Q: What does DFT (PBEsol) give for a (101) film of TaAu (about 12 Å thick ({111} on the underlying cubic axes), with Zr for the outermost Ta)?
A: The mean NN distance is 2.841 angstrom, the thickness t measured between outermost atomic centres is 9.536 angstrom and the distance from a substituted site to the nearest host atom in the film is 2.876 angstrom.

Q: What does hybrid DFT (HSE06) give for Sb substituting for Te in a sheet of WTe2 (1 in 24)?
A: The computed largest eigenvalue gap in the neighborhood of the Fermi level is 1.316 eV and the computed occupied-unoccupied gap is 0.000 eV.

Q: What does PET-OMAD-S (machine-learned potential) give for monoclinic Mg2Au2Ag3 in #12?
A: The ΔEf is -0.3 eV per atom.

Task: estimate the DFT (r2SCAN) result for a neutral interstitial copper atom (Cu_i) in monoclinic TaW3S7Se in #6 (24-atom cell).
Answer: density of states within about 0.4 eV of the Fermi energy 0.127 states/eV per atom

Q: What does r²SCAN+rVV10 give for a (100) slab of orthorhombic YNiGe2 in #63 (10.1 Å film)?
A: The density of states within about 0.2 eV of the Fermi energy is 0.529 states/eV per atom.

Q: What does DFT (r2SCAN) give for a (110) slab of tetragonal Y4AgZn in #123 (10.0 Å film)?
A: The electron work function is 3.0 eV.

Task: estimate the MS-B86bl result for a two-dimensional (2D) nanosheet of monoclinic CaPS3 in #12 (2 layers).
Answer: fraction of incident light absorbed by the unsupported film at 589 nm 0.000 % and fraction of incident light absorbed by the unsupported film at 193 nm 23.54 %

Q: What does DFT (PBEsol) give for a zirconium dopant on a tantalum site (ZrTa) in CrB-type TaB (1 in 14)?
A: The energy of substitution is 0.2 eV.

Q: What does DFT (r2SCAN) give for a fluorine dopant on an oxygen site (FO) in tetragonal Ba2ZrSnO6 in #139 (1 in 18) (remark: doubtful)?
A: The computed largest eigenvalue gap in the neighborhood of the Fermi level is 3.220 eV.
Measurements on undoped BaZr0.5Sn0.5O3 (alloy, Pm-3m) find a band gap of 4.2 eV (UV-vis diffuse reflectance at room temperature).

Q: What does DFT (PBEsol) give for a tantalum dopant on a strontium site (TaSr) in cubic perovskite SrSiO3 (1 in 7) (remark: doubtful: the moment doesn't fit the electron count, so bands are partly filled on this k-mesh)?
A: The total spin magnetic moment of the cell is 1.813 Bohr magnetons and the maximum site-projected spin moment is 1.174 Bohr magnetons.

Task: estimate the BEEF-vdW result for a (100) slab of tetragonal ordered Mg0.2Zn0.8Se in #82 (4.5 Å film).
Answer: IP 6.1 eV

Q: What does DFT (PBEsol) give for a (100) slab of tetragonal HfNiGe2 in #129 (9.5 Å film)?
A: The density of states within about 0.2 eV of the Fermi energy is 0.617 states/eV per atom.